## MgTe (Fm-3m, #225)
PBE+D2 results
atomic volume: 26.2 A^3/atom
lab value: MgTe (P63mc): volume 32.42 Å³/atom (diffraction)

## ordered Mg0.25Cd0.25Zn0.5S (P3m1, #156), 2/2 SL
DFT-PBEsol results
formation energy per atom: -0.91 eV atom⁻¹

## ordered Hf0.5Zr0.5Co2 (F-43m, #216), 1/1 SL
vdW-DF2 results
formation energy per atom: -0.31 eV atom⁻¹

## CdMgSSe (P3m1)
DFT-PBEsol results
hole effective mass (harmonic mean over directions): 0.483 m0

## WN (P63/mmc, #194)
DFT-PBEsol results
average DOS within approximately ±0.4 eV of the Fermi level: 0.331 states/eV per atom

## AgLi2Bi (Fm-3m)
DFT-PBEsol results
remark: doubtful: the cell's symmetry or starting geometry may have kept it from a lower structure
average DOS within approximately ±0.4 eV of the Fermi level: 0.268 states/eV per atom

## Nb6IrAu (P-4m2, #115), 2/2 SL
DFT (LDA) results
average DOS within approximately ±0.4 eV of the Fermi level: 0.933 states/eV per atom

## ZrTaGe2Si2 (P2, #3), 2/2 SL
PET-MAD-S 1.6 (machine-learned potential) results
bulk modulus: 133 GPa

## HfTe2, two-dimensional crystal
PBE+D3(BJ) results
lattice constant a: 3.898 Å
average nearest-neighbor distance: 2.879 Å
z_max − z_min of the atomic positions: 3.591 Å

## ordered Hf0.75Ti0.25 (P4/mmm, #123)
MACE-MPA-0 (machine-learned potential) results
formation energy per atom: 0.08 eV atom⁻¹

## TiRuRhCo (Pmmm, #47)
SevenNet-0 (machine-learned potential) results
formation energy per atom: -0.39 eV atom⁻¹

## ordered Al0.5Ga0.5As (P3m1, #156), 2/2 SL
MACE-MPA-0+D3(BJ) (machine-learned potential) results
modulus of rigidity (Hill average): 33.51 GPa
modulus of elasticity (Hill average): 88.57 GPa

## hcp Al
DFT-PBEsol results
ρ × λ parallel to the c axis: 4.351 10⁻¹⁶ Ω m²

## TiTaNbC3 (P3m1)
revPBE results
remark: doubtful: it includes the strain energy of another functional's geometry
formation energy per atom: -0.74 eV atom⁻¹

## KCuMnS2 (I-4m2, #119)
DFT-PBEsol results
magnetic moment: 1.00 Bohr magnetons per atom

## FeNiGe (P63/mmc, #194)
DFT-PBE results
average DOS within approximately ±0.4 eV of the Fermi level: 0.921 states/eV per atom
spin polarisation in the vicinity of the Fermi level: -50.66 %
largest local magnetic moment (spin contribution): 2.300 μB